First-principles data

Within r²SCAN, half-Heusler TiCoAs is found to have an atomic volume of 14 Å3/atom.
ordered WSe1.5Te0.5 in P-6m2, hexagonal was studied in PET-OMAD-S+D3(BJ) (machine-learned potential), where its atomic volume equals 20 Å3/atom.
ScGaAl2N4 in P3m1, trigonal (uniaxially strained by -1% along [0001]) was studied in r²SCAN0, where its calculated VBM–CBM gap equals 5.1 eV.
Within r²SCAN, K2TeBr4I2 in C2/m is found to have a heat of formation of -1.2 eV/atom.
InGaPSb in P3m1, trigonal was studied in TASK, where its calculated minimum vertical band gap equals 0.749 eV.
AgAl4 in R-3m, rhombohedral (uniaxially strained by -2% along [11-20]) was studied in PBEsol, where its frequency of the lowest Γ-point optical mode (negative values denote imaginary frequencies) equals 72.08 cm-1.
GeBi4Te7 in P-3m1, trigonal (+1.5% [1-100]/[0001] shear strain) was studied in r²SCAN+rVV10, where its mean nearest-neighbor separation equals 3.052 angstrom, its shortest Te nearest-neighbour distance equals 2.996 angstrom and its maximum distance from Te to its first-shell neighbors equals 3.267 angstrom.
Within PBEsol, MgCd3HgS5 in R3m, rhombohedral is found to have a frequency of the lowest Γ-point optical mode (negative values denote imaginary frequencies) of 23.82 cm-1.
Sc4GeSe2P in P2/m, monoclinic was studied in PBEsol, where its atomic volume equals 19 Å3/atom.
Within DD-r²SCANH, cubic perovskite RbTaO3 is found to have a calculated minimum vertical band gap of 4.442 eV.
Within r²SCAN, CoB in Pnma, orthorhombic ((001) in-plane biaxial strain of -1.6%) is found to have an atomic volume of 7 Å3/atom. Experimentally, unstrained CoB (Pnma) has a volume of 7.86 Å³/atom (diffraction).
Ge6S5Se in P-3m1, trigonal was studied in PBEsol, where its frequency of the lowest Γ-point optical mode (negative values denote imaginary frequencies) equals -88.25 cm-1.
FeAgNi in I4mm, tetragonal was studied in PBEsol, where its heat of formation equals 0.2 eV/atom.
Ta4AuC2S in P-6m2 was studied in MACE-MPA-0 (machine-learned potential) (remark: doubtful: it relaxed to a cell whose proportions differ from the given one's by over 8%), where its frequency of the lowest Γ-point optical mode (negative values denote imaginary frequencies) equals 30.70 cm-1.
Within PET-OMat-S (machine-learned potential), Ag2SnSb2 in R-3m, rhombohedral (remark: doubtful: it relaxed to a cell whose proportions differ from the given one's by over 8%) is found to have a heat of formation of 0.1 eV/atom.
YTi2N3 in P-3m1, trigonal was studied in MACE-MPA-0 (machine-learned potential), where its atomic volume equals 11 Å3/atom.
NbMo7 in Cmmm, orthorhombic was studied in HSE06, where its calculated VBM–CBM gap equals 0.0 eV.
Within r²SCAN, CsCd4P3 in P4/mmm, tetragonal is found to have a mh* (harmonic average over directions) of 0.315 m_0.
rhombohedral LaFeO3 in R-3c, rhombohedral (under 2.5 GPa pressure) was studied in r²SCAN, where its a-axis lattice constant equals 5.583 angstrom, its lattice parameter c equals 13.36 angstrom, its density ρ equals 6.709 g/cm3, its mean nearest-neighbor separation equals 2.078 angstrom, its shortest Fe nearest-neighbour distance equals 1.998 angstrom and its maximum distance from Fe to its first-shell neighbors equals 1.998 angstrom. As measured, LaFeO3 (orthorhombic, Pnma) at ambient pressure has a density of 6.63 g/cm³.
Rb2ZrCl2I4 in C2/m (+1% biaxial strain in the (001) plane) was studied in PET-OMAD-S (machine-learned potential), where its atomic volume equals 37 Å3/atom.
MoSi2-type Au2Al (uniaxially strained by +1.6% along [110]) was studied in HSE06, where its calculated VBM–CBM gap equals 0.0 eV. In experiments on unstrained Au2Al (phase not stated), the band gap is 0 eV (metallic, no gap).
Within LDA, NbTaSnSe6 in P3m1, trigonal is found to have an atomic volume of 22 Å3/atom.
Within PBEsol, TiGe3O8 in C222, orthorhombic is found to have an atomic volume of 11 Å3/atom.
Within PET-MAD-S 1.6 (machine-learned potential), BaLa2ZnTe5 in I4/mcm, tetragonal is found to have a VRH shear modulus G of 20.07 GPa, a Hill-averaged Young's modulus of 51.59 GPa, a c11 of 63.32 GPa, a c12 of 27.03 GPa, a c13 of 27.37 GPa and a c33 of 70.46 GPa.
Within r²SCAN, Al2BiSe in R-3m, rhombohedral (remark: without LO-TO splitting) is found to have a top zone-centre optical mode of 250 cm-1.
Mo3Mn in Cmmm was studied in HSE06, where its near-Fermi-level density of states (DOS, window half-width ≈ 0.2 eV) equals 0.491 states/eV per atom, its DOS spin polarization near EF equals 13.70 % and its maximum local spin moment equals 4.109 μ_B.
Within r²SCAN+rVV10, TiPtGe in P-6m2, hexagonal is found to have a calculated VBM–CBM gap of 0.0 eV.
ScAlF6 in Fm-3m, cubic (keeping the YAlF6 lattice) was studied in r²SCAN+D3(BJ) (remark: without LO-TO splitting), where its top zone-centre optical mode equals 564 cm-1.
Within rev-vdW-DF2, Pb3As4 in P-43m, cubic is found to have a heat of formation of 0.2 eV/atom.
Within r²SCAN+D3(BJ), HgI in Cmme, orthorhombic (remark: doubtful: it relaxed to a cell whose proportions differ from the given one's by over 8%) is found to have an atomic volume of 38 Å3/atom. In experiments on HgI (I4/mmm), the volume is 35.39 Å³/atom (diffraction).
SiS2 in Ibam was studied in r²SCAN, where its frequency of the lowest Γ-point optical mode (negative values denote imaginary frequencies) equals -61.14 cm-1.
Within rev-vdW-DF2, SrSnTeO6 in P312, trigonal (remark: doubtful: it includes the strain energy of another functional's geometry) is found to have a heat of formation of -1.9 eV/atom.